Computed values

Task: estimate the DFT-PBEsol result for Cu2SnTe3 in Imm2 (-0.8% biaxial strain in the (001) plane).
Answer: cell volume per atom 28 Å³ per atom

Task: estimate the PBEsol+U result for GaTaO4 in F-43m.
Answer: theoretical band gap 4.9 eV
In experiments on GaTaO4 (P2/c), the band gap is 4.61 eV (powder, diffuse reflectance).

Q: What does hybrid DFT (HSE06) give for Ti3MoW2Ge2Si in Amm2?
A: The density of states within about 0.4 eV of the Fermi energy is 0.502 states/eV per atom, the G_VRH is 91.48 GPa, the E_VRH is 238.2 GPa, the highest Γ-point phonon frequency of the simulation cell is 469.2 cm⁻¹, the mixing enthalpy with respect to P6̄2m Ti₃Mo₃Ge₂Si and P6̄2m Ti₃W₃Ge₂Si is -1.562 meV atom⁻¹ and the ν_VRH is 0.302.

Task: estimate the hybrid DFT (HSE06) result for Cd2Hg2SSe2Te in C2.
Answer: hole effective mass mh* harmonically averaged over directions 0.161 m₀ and mixing enthalpy with respect to I4̄2m Cd₄SSe₂Te and I4̄2m Hg₄SSe₂Te 1.188 meV atom⁻¹

Q: What does LDA+U give for BaO₆SrWZn in F4̄3m, No. 216?
A: The theoretical band gap is 3.1 eV.
As measured, BaO6SrWZn (Fm-3m) has a band gap of 3.5 eV (powder, 295 K, diffuse reflectance).

Q: What does DFT (r2SCAN) give for TeZr in P6̄m2, No. 187 (+1.5% [112̄0] uniaxial strain, lateral dimensions fixed)?
A: The density of states within about 0.2 eV of the Fermi energy is 0.147 states/eV per atom, the strain energy Es is 2.197 meV atom⁻¹ and the axial stress under uniaxial loading (tensile positive) is 1.939 GPa.

Q: What does PBEsol+D3(BJ) give for BeCd₄STe₄ in Imm2, No. 44 (remark: doubtful: it includes the strain energy of another functional's geometry)?
A: The mixing enthalpy with respect to Imm2 Be₅STe₄ and Imm2 Cd₅STe₄ is 45.21 meV atom⁻¹.

Q: What does DFT (LDA) give for BrCl₅CsGaGe in P1, No. 1?
A: The formation energy is -1.4 eV atom⁻¹.

Task: estimate the SevenNet-0 (machine-learned potential) result for Ca₂Pd₃Si in R3̄m, No. 166.
Answer: cell volume per atom 19 Å³ per atom

Task: estimate the GAM result for HgTe₃Zn₂ in Imm2, No. 44.
Answer: formation energy -0.2 eV atom⁻¹

Q: What does DFT (r2SCAN) give for CaPd₃Si₆Sr₂ in C2/m, No. 12?
A: The formation energy is -0.6 eV atom⁻¹.

Task: estimate the SevenNet-l3i5 (machine-learned potential) result for monoclinic BaBiO₃ in C2/m, No. 12 (+2% equibiaxial strain in (001)).
Answer: strain energy Es 6.799 meV atom⁻¹ and mean in-plane stress σ∥ (positive = tensile) 3.128 GPa

Q: What does AM05 give for Co6In2CN in Fm-3m?
A: The density of states within about 0.4 eV of the Fermi energy is 0.929 states/eV per atom, the near-EF spin polarization is -18.63 %, the maximum atom-resolved spin moment is 0.696 Bohr magnetons and the mixing enthalpy with respect to Pm3̄m Co₃InN and Pm3̄m Co₃InC is 11.57 meV atom⁻¹.

Task: estimate the r²SCAN+rVV10 result for Ca₂NiRhZn in Imm2, No. 44.
Answer: cell volume per atom 19 Å³ per atom

Task: estimate the PET-OMAD-S (machine-learned potential) result for Cd₄PbSTe₄ in R3m, No. 160.
Answer: formation energy -0.3 eV atom⁻¹

Q: What does DFT-PBEsol give for AgCaGeSi₂ in I4mm, No. 107?
A: The density of states within about 0.2 eV of the Fermi energy is 0.225 states/eV per atom, the polarization-averaged intraband plasma energy is 5.533 eV, the ab-plane unscreened plasma frequency is 6.538 eV, the Drude ħω_p (c-axis component) is 2.523 eV, the orientation-averaged ρλ product is 16.94 10⁻¹⁶ Ω m² and the ab-plane ρ × λ is 12.51 10⁻¹⁶ Ω m².